Compound	Space group	System	experimental value	Functional	Remark	Result
Ag$_{2}$CuZr	I$\bar{4}$m2	-	-	GGA-PBEsol	-	formation energy -0.04 eV per atom
SnMn$_{3}$	P4mm	-	-	HSE	doubtful	net magnetic moment 0.00 μB per atom
VBiPbO$_{5}$	P$\bar{1}$	under 10 GPa pressure	-	r²SCAN	-	volume 13.4 Å³ per atom
ZrHfS$_{3}$Te	Cm	+0.75% biaxial strain parallel to (100)	-	HSE06+D3(BJ)	-	calculated smallest direct gap 0.560 eV; energy relative to the unstrained cell 1.212 meV/atom; mean in-plane stress, positive in tension 1.097 GPa
Ta3Sn2PbSe6	P-62m	-	-	GGA-PBEsol	-	bulk modulus 66 GPa
Ga$_{2}$NiY	R$\bar{3}$m	-	Ga2NiY (Cmcm): volume 17.18 Å³/atom (diffraction)	HSE12	-	volume 18.1 Å³ per atom
ZrPtSSe3	P3m1	+0.75% biaxial strain in the (0001) plane	-	rVV10	-	density of states within about 0.2 eV of the Fermi level 0.131 states/eV per atom; energy relative to the unstrained cell 1.187 meV/atom; mean in-plane stress, positive in tension 1.069 GPa
Os$_{2}$B$_{3}$	P6$_{3}$/mmc	-	bulk modulus 397 GPa (powder, synchrotron XRD in a diamond anvil cell to 358 GPa)	GGA-PBEsol	-	bulk modulus 364 GPa
Bi$_{2}$RbNaS$_{4}$	C2	-	-	HSE	-	formation energy -0.74 eV per atom
WPbCaO$_{6}$	P312	-	-	PET-MAD-S 1.6 (machine-learned potential)	-	volume 13.9 Å³ per atom
GaBNAs	P$\bar{6}$m2	-	-	OFR2	-	hole mass (harmonic mean over directions) 0.204 m_e
ZrHfSi	P6$_{3}$/mmc	-	-	r²SCAN	-	resistivity at 300 K 33.8 μΩ cm
In$_{3}$MgBa$_{2}$	Cm	-	-	GGA-PBEsol	-	lowest optical phonon at the zone centre (negative if imaginary) 57.62 cm⁻¹
Ca2SeH2	I4/mmm	-	-	GGA-PBEsol	-	hole mass (harmonic mean over directions) 0.682 m_e; shear modulus (Hill average) 29.89 GPa; Young's modulus (Hill average) 75.28 GPa; elastic constant C11 130.1 GPa; elastic constant C12 12.63 GPa
BeZnTe2	P3m1	-2.25% biaxial strain in the (0001) plane, other dimensions held	-	M05	-	calculated smallest direct gap 3.639 eV
Au$_{4}$K$_{6}$BrCl	I4/mmm	-	-	r2SCAN+SOC	-	volume 29.9 Å³ per atom
Pd3Al2GaO6	C2/m	-	-	r²SCAN	-	density 6.996 g/cm³; mean distance to the nearest neighbour 1.936 Å; lattice constant a 4.959 Å; lattice constant b 8.590 Å; lattice constant c 6.230 Å; β of the conventional cell 105.4 °
Y4AgIn	P4/mmm	-	-	HSE12s+SOC	-	calculated band gap 0.00 eV
K$_{2}$TeBr$_{4}$	I4/mmm	-	-	RS-DDH	-	calculated band gap 3.71 eV
Ir$_{2}$HfTi	P4/mmm	-	-	HSE	doubtful: it includes the strain energy of another functional's geometry	formation energy -1.06 eV per atom
SnPb3S3Se	R3m	-	-	r²SCAN	-	mean electron effective mass 0.15 electron masses
ZnLaSbN	R3m	-	-	MACE-MPA-0 (machine-learned potential)	-	volume 23.4 Å³ per atom
Ge$_{3}$TeSe$_{8}$	R$\bar{3}$m	-	-	HSE12	-	calculated band gap 0.00 eV
SnKS$_{3}$	P$\bar{1}$	-	-	WC	-	calculated smallest direct gap 1.384 eV